rev-vdW-DF2 predicts that PtSnSe3 (space group C2/m) (+3.6% shear strain between [100] and [010]) has an electron effective mass of 0.24 m_e.

DFT (PBEsol) predicts that tetragonal YPd₂Bi (space group #123) (ordered, space group P4/mmm, 67% unlike pairs) has an energy relative to the ordered Fm3̄m structure of 91.00 meV per atom.

DFT-LDA predicts that AgGaS2 (space group P3m1) (-1.5% uniaxial strain along [11-20]) has an energy relative to the unstrained structure of 1.114 meV per atom and an axial stress under uniaxial loading (tensile positive) of -1.353 GPa.

DFT-LDA gives hexagonal Nb₂RuAg₃ (space group #194) (remark: doubtful: it includes the strain energy of another functional's geometry) a formation energy of 0.5 eV/atom.

DFT-LDA gives C18H15NO2 (space group P21) a harmonic mean of the directional hole effective masses of 5.130 m_e.

LAK gives Al4ZrTi2O12 (space group R-3) (+3% uniaxial strain along [11-20]) an electron effective mass of 2.76 m_e.

DFT (PBEsol) predicts that orthorhombic BeZnSeTe (space group #25) has a cell volume per atom of 22 Å^3/atom.

GW (G0W0 from r²SCAN) predicts that YAl3B4O12 (space group R32) (at 16 GPa) has a computed minimum direct band gap of 8.669 eV. When YAl3B4O12 (R32) at ambient pressure is measured, the optical gap is 7.29 eV (vacuum-ultraviolet transmission cutoff).

r2SCAN meta-GGA predicts that In3AsSb2 (space group P-3m1) (P3m1 order with 33% unlike pairs) (remark: doubtful: a label or description may not fit the structure that was computed) has a cell volume per atom of 26 Å^3/atom.

r²SCAN+rVV10 gives CdI2-type ytterbium(II) iodide an electron effective mass of 0.56 m_e.

DFT-LDA predicts that tetragonal Sn₂ZrPbO₆ (space group #99) (at p = 2.5 GPa) has a harmonic mean of the directional hole effective masses of 0.758 m_e.

PET-OMAD-S (machine-learned potential) predicts that La3Pd4Pb4 (space group Immm) (remark: doubtful: it relaxed to a cell whose proportions differ from the given one's by over 8%) has a formation energy of -0.6 eV/atom.

DFT-LDA gives trigonal GaAlPSb (space group #156) (+2.25% [0001]/[112̄0] shear strain) (remark: without LO-TO splitting) a highest phonon wavenumber at q = 0 (without LO–TO splitting) of 423 cm^-1.

optB88-vdW predicts that rhombohedral Hf₃W₂C₂N₃ (space group #160) (remark: doubtful: it includes the strain energy of another functional's geometry) has a formation energy of -1.0 eV/atom.

DFT-LDA predicts that ZnAs2Te (space group R3m) (+0.5% biaxial strain in the (0001) plane) has a computed minimum direct band gap of 0.875 eV.

DFT (PBEsol) predicts that tetragonal Ti₁₀Mn₈FeNi (space group #139) has a minimum optical phonon frequency ω_min at the Γ point (imaginary modes negative) of 54.97 cm^-1.